DFT (r2SCAN) gives Gd4Bi2O9 [P-3m1] an average volume per atom of 14.6 Å³ per atom.
r2SCAN+rVV10 predicts that Sb3NF6 [R3, no. 146] has an average volume per atom of 18.4 Å³ per atom.
DFT (PBEsol) gives Ti10Cd2PbB16 [P3m1, no. 156] an average volume per atom of 10.4 Å³ per atom.
DFT (r2SCAN) predicts that RaAcS2 [Fd-3m, no. 227] has an average volume per atom of 31.7 Å³ per atom.
DFT (r2SCAN) predicts that FeIr3 [P6_3/mmc, no. 194] has an average volume per atom of 13.8 Å³ per atom.
DFT (r2SCAN) predicts that Ba2C3 [C2/m, no. 12] has an average volume per atom of 23.5 Å³ per atom.
r2SCAN+rVV10 gives InAlSi2Se4S2 [C2, no. 5] an average volume per atom of 22.9 Å³ per atom.
DFT (r2SCAN) gives TiW2Co9 [R-3m, no. 166] an average volume per atom of 11.3 Å³ per atom.
r2SCAN+rVV10 predicts that K2HgSe2 [C2/m, no. 12] has an average volume per atom of 34.0 Å³ per atom.
DFT (r2SCAN) predicts that Hf2NbWC4 [P6_3/mmc, no. 194] has an average volume per atom of 11.5 Å³ per atom.
DFT (r2SCAN) gives Li3La3Ni2Ge [P-62m, no. 189] an average volume per atom of 21.1 Å³ per atom.
r2SCAN+rVV10 predicts that CsHf12RhZn3Bi4 [Amm2] has an average volume per atom of 24.2 Å³ per atom.
SCAN predicts that Sr3YAlNb4SiO14 [P2_1, no. 4] has an average volume per atom of 13.1 Å³ per atom.
hybrid DFT (HSE06) predicts that IrTaO4 [I4_1md, no. 109] has an average volume per atom of 11.3 Å³ per atom.
DFT (r2SCAN) gives FeSi15H14 [P1, no. 1] an average volume per atom of 14.7 Å³ per atom.
DFT (r2SCAN) predicts that Ti3Al5 [Pmmm, no. 47] has an average volume per atom of 15.8 Å³ per atom.
r2SCAN+rVV10 predicts that Ag5AlTe4 [P-42m, no. 111] has an average volume per atom of 26.7 Å³ per atom.
DFT (r2SCAN) predicts that CaHfN2 [R-3m, no. 166] has an average volume per atom of 13.0 Å³ per atom.
DFT (r2SCAN) predicts that rubidium selenide [Pnma, no. 62] has an average volume per atom of 39.0 Å³ per atom. Experimentally, Rb2Se (Fm-3m) has a volume of 42.97 Å³/atom (diffraction).
PBE0 predicts that CaAl2ThO6 [Pmn21] has an average volume per atom of 10.4 Å³ per atom.
DFT (r2SCAN) predicts that KCuPtS3 [P-31m] has an average volume per atom of 21.1 Å³ per atom.
r2SCAN+U gives MgAl7Mo8O24 [P1] an average volume per atom of 12.0 Å³ per atom.
rev-vdW-DF2 gives Pd2SiSe4 [I422, no. 97] an average volume per atom of 22.5 Å³ per atom.
r2SCAN+rVV10 gives K2LuHfO3N [Pnma, no. 62] an average volume per atom of 14.7 Å³ per atom.